Simulation summary

[SOGGA] orthorhombic Hf3Ti2In(010) slab [Cmmm, #65], 6.6 Å slab (remark: doubtful: it includes the strain energy of another functional's geometry): surface energy = 2.28 J/m2
[HLE17] ScIrAl2, film with its surfaces parallel to the (001) planes, film thickness ~14 Å, plane indexed on the ordered lattice: density of states within about 0.2 eV of the Fermi level = 0.589 states/eV per atom
[HISS] hexagonal Ti2Ir3Rh3 [P-6m2, #187], point defect Ta_Ti (site 2 of 2), 1 out of 6: density of states within about 0.4 eV of the Fermi level = 0.535 states/eV per atom
[hybrid DFT (HSE06)] triclinic BaBiBO4 [P-1, #2]: lattice constant a = 5.150 Å, lattice constant b = 6.573 Å, lattice constant c = 7.160 Å
[DFT (r2SCAN)] monoclinic Fe4Pt4Pd2MnNi5 [P2/m, #10]: net moment = 1.47 μB/atom
[GAM] tetragonal U2Pt2In(100) slab [P4_2/mnm, #136], 14.8 Å slab (remark: doubtful): work function = 3.30 eV
[HISS] tetragonal Sc2CoAl4Ge2(100) slab [I4/mmm, #139], 4.0 Å slab: density of states within about 0.2 eV of the Fermi level = 0.558 states/eV per atom
[DSH] AlBNP [P3m1], Zn substituting for B, 1 in 9 (remark: doubtful): net spin moment of the cell = 0.000 μB, largest spin moment on one atom = 0.000 μB
[r2SCAN+rVV10] NiCu5In2 [P4/mmm], neutral O interstitial, 32-atom cell: density of states within about 0.4 eV of the Fermi level = 0.351 states/eV per atom
[hybrid DFT (HSE06)] tetragonal Fe3Pt(100) slab [I4/mmm, #139], 7.3 Å slab (remark: doubtful: the run may have ended in a false, metastable or unconverged electronic or spin state): work function = 4.43 eV
[DFT-PBEsol] tetragonal HfFeGe [I4/mmm, #139]: energy of formation = -0.60 eV/atom
[DFT-PBEsol] CuPtSb [F-43m]: bulk modulus = 136 GPa
[DFT-PBEsol] MnNiCu2 [I4/mmm] (remark: without LO-TO splitting): top optical phonon = 277 cm-1
[DFT-PBEsol] orthorhombic K2HfH4F2 [Amm2, #38]: energy of formation = -1.39 eV/atom
[DFT-PBEsol] tetragonal LuAgTe2(100) slab [P-42_1m, #113], 10.3 Å slab: electron affinity = 4.67 eV
[HSE03] monoclinic V7W2Mo2(100) slab [C2/m, #12], 5.4 Å slab (remark: doubtful: it includes the strain energy of another functional's geometry): surface energy = 3.32 J/m2
[DFT (r2SCAN)] orthorhombic Sn3SiSe8 [C222, #21]: energy of formation = -0.15 eV/atom
[DFT-PBEsol] CsKSr2STe2 [Cm]: hole mass (harmonic mean over directions) = 0.453 m_e, shear modulus (Hill average) = 6.00 GPa, Young's modulus (Hill average) = 16.19 GPa, highest zone-centre vibration of the computed cell = 264.7 cm⁻¹, Poisson's ratio (Hill average) = 0.349, longitudinal speed of sound in a polycrystal = 2.581 km/s
[DFT-PBEsol] cubic TiNb15 [Pm-3m, #221], neutral point defect V_Nb (site 4 of 4), 32-atom cell, Nb-rich growth conditions: defect formation energy = 2.66 eV
[PBEsol+DMFT] tetragonal Fe2PtNi [I-4m2, #119]: largest lasting moment of a d shell in the paramagnet = 2.281 μB, largest instantaneous moment of a d shell = 2.626 μB
[HISS] monoclinic Ba2ZnSn(010) slab [P2_1/m, #11], 7.2 Å slab: electron affinity = 2.73 eV
[hybrid DFT (HSE06)] monoclinic In4Ga2P5As [Pm, #6], neutral point defect V_In (site 2 of 4), 24-atom host supercell: calculated gap between filled and empty levels = 0.000 eV
[hybrid DFT (HSE06)] fergusonite LaNbO4: calculated widest gap near the Fermi level = 5.162 eV, calculated gap between filled and empty levels = 5.162 eV; vs measured: optical gap 4.35 eV (from a fit that allows for excitons, at an unstated temperature, by diffuse reflectance, on a powder)
[DFT (r2SCAN)] hexagonal Ru3Ga [P6_3/mmc, #194] (remark: doubtful: the cell is unstable against strain in DFT): elastic constant C11 = 255.7 GPa, elastic constant C12 = 332.7 GPa, elastic constant C13 = 201.5 GPa, elastic constant C33 = 423.1 GPa, elastic constant C44 = 34.51 GPa
[hybrid DFT (HSE06)] hexagonal Zr2Ru12Si7 [P-6, #174]: density of states within about 0.4 eV of the Fermi level = 0.544 states/eV per atom
[r2SCAN+SOC] tetragonal V3Mo2Ru(110) slab [P4/mmm, #123], 8.5 Å slab: work function = 4.65 eV
[PET-MAD-S 1.6 (machine-learned potential)] tetragonal Zn2SnSe4 [P-42m, #111]: energy of formation = -0.65 eV/atom
[PET-OMAD-S (machine-learned potential)] tetragonal Mg2Sc2Zr(001) slab [I4/mmm, #139], 11.0 Å slab: surface energy = 0.73 J/m2
[rev-vdW-DF2] trigonal PbSn2Se2Te(11-20) slab [P3m1, #156], 4.3 Å slab: ionization energy = 4.83 eV
[DFT (LDA)] trigonal TaWC [P-3m1, #164], point defect Nb_Ta (site 2 of 2), 25% Nb-doped: density of states within about 0.4 eV of the Fermi level = 0.365 states/eV per atom
[DFT (LDA)] GaAl4N5 [I-4], (100) surface, 13.9 Å film: calculated smallest direct gap = 0.981 eV
[hybrid DFT (HSE06)] AlB2N3, sheet: ionization energy = 6.17 eV